K4BiPO5 (Amm2, orthorhombic) was studied in MACE-MPA-0 (machine-learned potential), where its volume per atom equals 23.3 Å³ per atom. Within PET-OMat-S (machine-learned potential), Ru4Co (R-3m, rhombohedral) (biaxial ε_∥ = -1.2%, (0001) plane) is found to have a volume per atom of 13.1 Å³ per atom. Within DFT (LDA), Hg2Zn2S3Se (P3m1, trigonal) (biaxial ε_∥ = +1.2%, (11-20) plane) is found to have a volume per atom of 22.8 Å³ per atom. InBNP (P-6m2) was studied in PBE+D3(BJ), where its volume per atom equals 17.0 Å³ per atom. Within GFN1-xTB (tight binding), NbWSe4 (P-6m2) (-1.5% uniaxial strain along [1-100]) (remark: doubtful: it relaxed to a cell whose proportions differ from the given one's by over 8%) is found to have a volume per atom of 18.1 Å³ per atom. NaPtGe3 (I4mm, tetragonal) was studied in DFT-PBEsol, where its volume per atom equals 19.7 Å³ per atom. Pt2CuAl (P4/mmm, tetragonal) (under uniaxial strain of +1.2% in the [001] direction) was studied in EAM (force field) (remark: doubtful: it relaxed to a cell whose proportions differ from the given one's by over 8%), where its volume per atom equals 14.0 Å³ per atom. Within DFT-PBE, ordered Hf0.75Ti0.25O2 (P-4m2, tetragonal) is found to have a volume per atom of 10.9 Å³ per atom. RuFe3C4 (R3, rhombohedral) (biaxial ε_∥ = -2.25%, (11-20) plane) was studied in DFT (LDA), where its volume per atom equals 8.3 Å³ per atom. Within DFT-PBE, spinel Lu2CdSe4 (biaxial ε_∥ = +1%, (110) plane) is found to have a volume per atom of 28.8 Å³ per atom. Within PET-OMat-S (machine-learned potential), ordered W0.75Mo0.25O3 (I4mm, tetragonal) is found to have a volume per atom of 14.3 Å³ per atom. CaHgIn10 (P6/mmm, hexagonal) was studied in DFT-PBE, where its volume per atom equals 30.2 Å³ per atom. Within DFT-PBEsol, Hf3Nb2Mo3N8 (Pm, monoclinic) (under uniaxial strain of +3% in the [100] direction) is found to have a volume per atom of 10.8 Å³ per atom. YSc5N6 (Pmmm, orthorhombic) (biaxial ε_∥ = -3%, (001) plane) was studied in DFT-PBEsol, where its volume per atom equals 11.2 Å³ per atom. YScTaNbO8 (P2, monoclinic) (under uniaxial strain of -1.2% in the [001] direction) was studied in PET-OMat-S (machine-learned potential), where its volume per atom equals 12.5 Å³ per atom. Ba4Zr3SnO12 (Im-3m) was studied in DFT-PBE, where its volume per atom equals 15.2 Å³ per atom. ScRu2 (P63/mmc) (+2.25% biaxial strain in the (10-10) plane) was studied in PET-OMat-S (machine-learned potential), where its volume per atom equals 16.7 Å³ per atom. Within revPBE, BaSnS3 (P63/mmc, hexagonal) is found to have a volume per atom of 27.8 Å³ per atom. In the lab, WSe2 (P63/mmc) at ambient pressure shows a volume of 20.26 Å³/atom (diffraction). Within optB86b-vdW, 2H-tungsten diselenide (at p = 6 GPa) is found to have a volume per atom of 18.8 Å³ per atom. Within MACE-MPA-0 (machine-learned potential), Ta3CN2 (Imm2, orthorhombic) is found to have a volume per atom of 11.6 Å³ per atom. Janus SnSSe (P3m1, trigonal) was studied in PET-OMat-S+D3(BJ) (machine-learned potential), where its volume per atom equals 24.3 Å³ per atom. WSSe (P-3m1, trigonal) (biaxial ε_∥ = +1.5%, (0001) plane) was studied in PET-OMat-S+D3(BJ) (machine-learned potential), where its volume per atom equals 19.2 Å³ per atom. Experimentally, unstrained SiC (P3m1) has a volume of 10.35 Å³/atom (diffraction). Within MEAM (force field), 21R-silicon carbide (under uniaxial strain of -1% in the [0001] direction) is found to have a volume per atom of 10.3 Å³ per atom. Within DFT-PBE, LaLuF6 (P2/m, monoclinic) (under uniaxial strain of +0.8% in the [010] direction) is found to have a volume per atom of 16.0 Å³ per atom.